zinc-blende GaAs (F-43m), -0.5% uniaxial strain along [110] | PBE0@PBE | calculated minimum direct energy gap 1.913 eV; vs experimental value: unstrained GaAs (cubic, F-43m): band gap 1.35 eV
cubic Na3SbSe4 (I-43m), +1% biaxial strain in the (001) plane | DFT-PBEsol | calculated minimum direct energy gap 0.866 eV
rhombohedral BeZnSeTe (R3m, #160), [0001] axis strained by +3%, remaining dimensions unchanged | HSE06@PBE | calculated minimum direct energy gap 2.176 eV
cubic Cs$_2$NaYCl$_6$ (Fm$\bar{3}$m, #225) | HSE06@PBE | calculated minimum direct energy gap 6.695 eV
rock salt LiF, uniaxial strain ∥ [001]: +3% | HSE06@PBE | calculated minimum direct energy gap 11.22 eV; vs experimental value: unstrained LiF (Fm-3m): band gap 14.0 eV (approximate value)
hexagonal diamond Si, (10$\bar{1}$0) in-plane biaxial strain of +3%, no out-of-plane cell relaxation | DFT-PBE | calculated minimum direct energy gap 0.827 eV; vs experimental value: unstrained Si (Fd-3m): smallest direct gap 3.3 eV (approximate direct optical transition threshold)
trigonal Ga$_2$PAs (P3m1, #156) | HSE06@PBE | calculated minimum direct energy gap 1.617 eV; vs experimental value: GaP0.5As0.5 (alloy, F-43m): smallest direct gap 2.04 eV (polycrystal, 1e+17 carriers per cm³, 300 K, electroreflectance)
c-BP, +2.25% shear, axes [110] and [001] | PBE+D4 | calculated minimum direct energy gap 3.137 eV; vs experimental value: BP (F-43m): smallest direct gap 4.25 eV (film, photo- and electroreflectance)
zinc blende AlAs, uniaxial strain ∥ [111]: +0.75% | hybrid DFT (HSE06) | calculated minimum direct energy gap 2.805 eV; vs experimental value: unstrained AlAs (zincblende, F-43m): smallest direct gap 2.95 eV (300 K)
MgZn2O3 (I-4m2), +1% biaxial strain in the (100) plane | rev-vdW-DF2 | calculated minimum direct energy gap 1.386 eV; vs experimental value: MgZn2O3 (alloy, P63mc): band gap 3.99 eV (film, optical transmission)
cubic BaF$_2$ | HSE06@PBE | calculated minimum direct energy gap 9.079 eV; vs experimental value: smallest direct gap 11.0 eV (far-UV reflectance)
tetragonal GaB$_2$N$_2$P (I$\bar{4}$m2, #119), keeping the AlB$_2$N$_2$P lattice | DFT-PBE | calculated minimum direct energy gap 0.968 eV
trigonal Al$_2$BP$_3$ (P3m1, #156), (0001) biaxial strain, ε = -2.4% | GW (G₀W₀@PBE) | calculated minimum direct energy gap 2.302 eV
rutile SnO$_2$ | GW (G₀W₀@PBE) | calculated minimum direct energy gap 2.411 eV; vs experimental value: band gap 3.6 eV (tetragonal)
cubic ZnSe, uniaxial strain ∥ [001]: -1.6% | hybrid DFT (HSE06) | calculated minimum direct energy gap 2.483 eV; vs experimental value: unstrained ZnSe (cubic, F-43m): band gap 2.67 eV (300 K)
cubic BaCl$_2$, at p = 2 GPa | GW (G₀W₀@PBE) | calculated minimum direct energy gap 8.087 eV
wurtzite GaN, at p = 12 GPa | GW (G₀W₀@PBE) | calculated minimum direct energy gap 3.565 eV; vs experimental value: GaN (2H, P63mc) at ambient pressure: band gap 3.39 eV (direct)
rhombohedral MgZnSe$_2$ (R$\bar{3}$m, #166), [0001] axis strained by -3.6%, remaining dimensions unchanged | HSE06@PBE | calculated minimum direct energy gap 1.443 eV
zinc-blende ZnS (F-43m) | GLLB-SC | calculated minimum direct energy gap 3.742 eV; vs experimental value: band gap 3.6 eV (sphalerite, at Γ)
cubic Mg$_2$Si (Fm$\bar{3}$m, #225) | PBE0 | calculated minimum direct energy gap 3.210 eV; vs experimental value: smallest direct gap 2.17 eV (roughly, at 77 K, by reflectivity)
wurtzite GaP (P6$_3$mc, #186) | hybrid DFT (HSE06) | calculated minimum direct energy gap 2.217 eV; vs experimental value: GaP (wurtzite, P63mc): band gap 2.13 eV (nanostructure, 4 K)
tetragonal B$_3$N$_2$As (I$\bar{4}$m2, #119) | DFT-PBE | calculated minimum direct energy gap 1.005 eV
ScCuS2 (P3m1) | DFT-PBEsol | calculated minimum direct energy gap 1.487 eV; vs experimental value: smallest direct gap 2.3 eV (optical absorption)
β-cristobalite SiO$_2$ (I$\bar{4}$2d, #122), (001) biaxial strain, ε = +1% | HSE06@PBE | calculated minimum direct energy gap 7.572 eV; vs experimental value: unstrained SiO2 (P42/mnm): optical gap 8.75 eV (single crystal, 290 K, optical absorption threshold)